1. rock-salt TiN (Fm-3m), at 1.5 GPa: DFT (PBE) theoretical band gap 0.00 eV [measured: TiN (rock-salt (B1), Fm-3m) at ambient pressure: band gap = 0 eV (a metal, no gap)]
2. antifluorite sodium sulfide, biaxial ε_∥ = +3%, (110) plane: PW91 volume 24.5 Å³ per atom [measured: unstrained Na2S (Fm-3m): volume = 23.39 Å³/atom (diffraction)]
3. BaV₂H₂ (P-3m1): DFT (PBE) theoretical band gap 0.00 eV
4. wurtzite copper(I) iodide (P6₃mc): DFT (PBEsol) volume 26.2 Å³ per atom [measured: volume = 28.51 Å³/atom (diffraction)]
5. alpha-Ta2C (P-3m1), at 3 GPa: rev-vdW-DF2 density of states within about 0.2 eV of the Fermi level 0.239 states/eV per atom
6. In₂GaAlN₄ (P-42m): DFT (PBEsol) theoretical smallest direct gap 0.765 eV
7. white tin (tin), P = 1 GPa: DFT (LDA) volume 26.1 Å³ per atom [measured: Sn (I41/amd) at ambient pressure: volume = 27.05 Å³/atom (diffraction)]
8. B2 PdCu (Pm-3m), -1.2% biaxial strain in the (001) plane: DFT (PBEsol) resistivity times mean free path, ρλ (along c) 8.378 10⁻¹⁶ Ω m², energy relative to the unstrained cell 1.075 meV/atom, mean in-plane stress, positive in tension -0.938 GPa